First-principles data

When ordered Hf0.5Zr0.5N (P-6m2) is calculated with LDA (remark: doubtful: it includes the strain energy of another functional's geometry), the E_f is -2.1 eV/atom.

We ran PET-OMAD-S (machine-learned potential) on Li2BC2 (I4/mmm) and found that its atomic volume is 10 Å³/atom.

We ran LDA on WS3 (tungsten trisulphide) (P4/nmm) (at a pressure of 0.5 GPa) and found that its atomic volume is 27 Å³/atom.

When CoCl2 (cobalt dichloride) (C2/m) is calculated with rVV10, the atomic volume is 21 Å³/atom. Experimentally, CoCl2 (R-3m) has a volume of 21.09 Å³/atom (diffraction).

When SnTiBa2O6 (Fm-3m) (at a pressure of 3 GPa) is calculated with PBE0, the computed band gap is 5.4 eV.

When MoNaC3 (Pm-3m) (same cell size and shape as NaMoO3) is calculated with r2SCAN+rVV10 (remark: doubtful), the DOS near E_F (about ±0.2 eV) is 0.593 states/eV per atom.

When CuIrWTi (P4mm) is calculated with PET-OMat-S (machine-learned potential), the softest optical mode frequency at q = 0 (negative if unstable) is 113.8 1/cm.

When a two-dimensional structure of ordered W0.5Mo0.5Se2 is calculated with rSCAN, the computed band gap is 1.6 eV.